DFT results

W5Mo (Cmmm) | PBEsol | density of states within about 0.4 eV of the Fermi level 0.516 states/eV per atom
HgF2 (Fm-3m) | LDA | theoretical band gap 0.68 eV
CuPdAs (P4/nmm), using the RhPdAs cell parameters | HSE06 | density of states within about 0.2 eV of the Fermi level 0.359 states/eV per atom
ordered Ga0.8Al0.2As0.6Sb0.4 (R3m), -2.4% equibiaxial strain in (10-10) | r²SCAN (remark: without LO-TO splitting) | top optical phonon 380 cm-1
ZrTe (P-6m2), +0.75% uniaxial strain along [11-20] | HSE06 | volume 23.8 Å³/atom; vs experiment: unstrained ZrTe (P-6m2): volume = 23.68 Å³/atom (diffraction)
Ca2AuO2Br (R-3m), -4.5% equibiaxial strain in (0001) | r²SCAN+D3(BJ) | mean electronic relative permittivity 4.237 | long-wavelength refractive index (mean over directions) 2.058 | birefringence (extraordinary less ordinary index) -0.077
NaMg2AlS4 (I-42m) | PBEsol | shear modulus (Hill average) 13.97 GPa | Young's modulus (Hill average) 38.00 GPa | elastic constant C11 82.13 GPa | elastic constant C12 41.53 GPa | elastic constant C13 44.98 GPa
AgHf2Ti (P4/mmm) | HSE06 | volume 19.8 Å³/atom
CuBr3 (R-3m), on the lattice of AgBr3 | r²SCAN | lowest optical phonon at the zone centre (negative if imaginary) -77.02 cm⁻¹
zinc-blende GaN (F-43m), +3% uniaxial strain along [111] | PET-OMat-S (machine-learned potential) | energy relative to the unstrained cell 10.63 meV/atom | uniaxial stress, positive in tension 9.775 GPa
AlB2 (P6/mmm) | MS-PBEl | density of states within about 0.4 eV of the Fermi level 0.128 states/eV per atom
ordered MgZr0.5Ti0.5O3 (C2/m) | HSE06 | mean distance from the Mg site to its 12 nearest neighbours 2.686 Å
TlCu3S2 (C2/m) | r²SCAN | energy of formation -0.30 eV/atom; vs experiment: formation enthalpy = -159 kJ/mol (298 K, EMF)
TaPdGe (P63mc) | HSE06 (remark: doubtful: it includes the strain energy of another functional's geometry) | energy of formation -0.40 eV/atom
MoWCo6 (Cmmm) | LDA (remark: doubtful: it includes the strain energy of another functional's geometry) | energy of mixing from MoCo3 and WCo3 in the I4/mmm structure -0.039 meV/atom
LaYMo2N6 (Amm2), -0.75% equibiaxial strain in (010) | PBEsol (remark: without LO-TO splitting) | top optical phonon 929 cm-1